Computed values

Calculations on monoclinic CsGaTe₂ (C2/c, No. 15) with r2SCAN+rVV10 yield a shear modulus of 6 GPa and a Young's modulus of 17 GPa.

With r2SCAN, we obtain for cubic Sc₃HfN₄ (Pm3̄m, No. 221) a shear modulus of 184 GPa and a Young's modulus of 438 GPa.

Calculations on orthorhombic ordered Ga₀.₂Al₀.₈As (Cmc2₁, No. 36) with r2SCAN+rVV10 yield a shear modulus of 44 GPa and a Young's modulus of 111 GPa.

With r2SCAN, we obtain for tetragonal KBa₃Ti₂Ta₂O₁₂ (P4̄m2, No. 115) a shear modulus of 114 GPa and a Young's modulus of 284 GPa.

Calculations on cubic V₃Cr₃GaGe (Ia3̄, No. 206) with r2SCAN yield a shear modulus of 99 GPa and a Young's modulus of 229 GPa.

With r2SCAN+rVV10, we obtain for triclinic RhTa₉O₂₄ (P1, No. 1) a shear modulus of 89 GPa and a Young's modulus of 229 GPa.

Calculations on rhombohedral FeCrO₃ (R3̄, No. 148) with r2SCAN+U yield a shear modulus of 103 GPa and a Young's modulus of 267 GPa.

With r2SCAN+rVV10, we obtain for monoclinic Bi₂Sn₃Te₆ (C2/m, No. 12) a shear modulus of 24 GPa and a Young's modulus of 57 GPa.

With r2SCAN+rVV10, we obtain for cubic LiSb₂Se₄ (Fd3̄m, No. 227) a shear modulus of 7 GPa and a Young's modulus of 21 GPa.

With r2SCAN, we obtain for tetragonal LiScSe₂ (I4₁/amd, No. 141) (NM calculation) a shear modulus of 39.4 GPa and a Young's modulus of 95.3 GPa.

With r2SCAN, we obtain for rhombohedral ordered ZnSe₀.₅S₀.₅ (R3m, No. 160) a shear modulus of 33 GPa and a Young's modulus of 85 GPa.

Calculations on trigonal ordered Hg₀.₇₅Zn₀.₂₅S (P3₁21, No. 152) with r2SCAN+rVV10 yield a shear modulus of 19 GPa and a Young's modulus of 50 GPa.

With r2SCAN, we obtain for cubic Ba₃Nb₄O₁₂ (Im3̄m, No. 229) a shear modulus of 115 GPa and a Young's modulus of 287 GPa.

With r2SCAN, we obtain for orthorhombic VRuRh₆Ir (Cmmm, No. 65) a shear modulus of 171 GPa and a Young's modulus of 429 GPa.

With r2SCAN+U, we obtain for trigonal MnAlAsO₆ (P312, No. 149) a shear modulus of 139 GPa and a Young's modulus of 347 GPa.

Calculations on monoclinic MgTiO₂ (C2/m, No. 12) with r2SCAN+U yield a shear modulus of 125 GPa and a Young's modulus of 302 GPa.

Calculations on Sr2SiS4 (Fddd) with r2SCAN+rVV10 yield a shear modulus of 12.7 GPa and a Young's modulus of 35 GPa.

Calculations on MgZnO2 (R-3m) with r2SCAN yield a shear modulus of 92 GPa and a Young's modulus of 236 GPa.

With PBEsol, we obtain for hexagonal V₅CN₄ (P6̄m2, No. 187) a shear modulus of 245 GPa and a Young's modulus of 596 GPa.

Calculations on monoclinic Y₉CdTaMo₅O₃₂ (P2, No. 3) with PBEsol yield a shear modulus of 50 GPa and a Young's modulus of 132 GPa.

With r2SCAN+rVV10, we obtain for orthorhombic MgIn₄ON₄ (Cmc2₁, No. 36) a shear modulus of 52 GPa and a Young's modulus of 137 GPa.

In the lab, Ge3N4 (Fd-3m) shows a shear modulus of 188 GPa (laser ultrasonics). With r2SCAN, we obtain for α-germanium nitride a shear modulus of 99 GPa and a Young's modulus of 253 GPa.

With r2SCAN, we obtain for hexagonal Be₄MoO₇ (P6₃mc, No. 186) a shear modulus of 119 GPa and a Young's modulus of 300 GPa.

Calculations on triclinic BaSr₃Sb₄Se₈F₄ (P1, No. 1) with r2SCAN+rVV10 yield a shear modulus of 9 GPa and a Young's modulus of 24 GPa.